Simulation summary

Compound  Symmetry  lab value  Theory  Volume [A^3/atom]
TiTa₃₅InSi₁₇C₁₈  P3m1  -  DFT-r2SCAN  13.8
Rb₈WP₄  Fd3̄m  -  r2SCAN+rVV10  37.3
RbMn₆Ge₂  P4/mmm  -  DFT-r2SCAN  20.9
NiIn  Cmcm  -  DFT-r2SCAN  15.8
Y₇Sc₄SbN₁₂  P3m1  -  r2SCANh  13.6
Y4GaO6(AsO4)  Cc  -  DFT-r2SCAN  14.3
TaS3  P21/m  TaS3 (C2/m): volume = 19.46 Å³/atom (293 K, diffraction)  r2SCAN+rVV10  19.9
BaSrNi4V4O16  I-4c2  -  r2SCAN+U  12.1
SnS₂  R3̄m  -  HSE06+D3  21.8
CoSi3P4  I-42m  -  DFT-r2SCAN  17.3
Cu₄Si  P2₁3  -  DFT-r2SCAN  11.7
Nd₈Ni₄O₁₇  I4₁/amd  -  r2SCAN+U  12.5
Cs₄MgCd₅Te₈  I222  -  r2SCAN+rVV10  37.8
Tl₂Sc₃Zr₂N₄  P3̄m1  -  DFT-r2SCAN  14.8
NaTi5O4  P63/mmc  -  r2SCAN+rVV10  11.4
Nb₂O₅  P4₁2₁2  Nb2O5 (C2/c): volume = 11.91 Å³/atom (diffraction)  DFT-r2SCAN  14.0
ThTi₆S₁₄  R3̄  -  HSE06+D3  21.3
thortveitite (Sc₂Si₂O₇)  C2/m  volume = 11.47 Å³/atom (diffraction)  DFT-HSE06  11.5
CaIn₂O₄  P4₁22  -  DFT-r2SCAN  14.0
Hf₂TeS₃  P3̄m1  -  r2SCAN+rVV10  25.0
Sn₇Ge₁₅IrSbO₄₈  P1  -  r2SCANh  13.2
Al₇Te₈I₅  P1  -  r2SCAN+rVV10  34.5
AlZr₃N₂  P6₃/mmc  -  DFT-r2SCAN  14.9
Sr3SnTe4  R-3m  -  DFT-HSE06  36.4
SrCa2Br2F4  I4/mmm  -  DFT-r2SCAN  19.0
CsCu2TaTe2S2  Ama2  -  r2SCAN+rVV10  28.1
AgIrO₃  P1̄  -  DFT-r2SCAN  13.2
La₂₃GdCu₇MnO₄₈  Cm  -  r2SCAN+U  14.8
LaAlN  P4/nmm  -  r2SCAN+rVV10  18.1
BaCa₂Zn₃Te₂O₁₂  I4₁/acd  -  DFT-r2SCAN  13.2
W2As3  C2/m  -  DFT-r2SCAN  17.8
Ni₄AsTe₇  P3m1  -  DFT-r2SCAN  23.0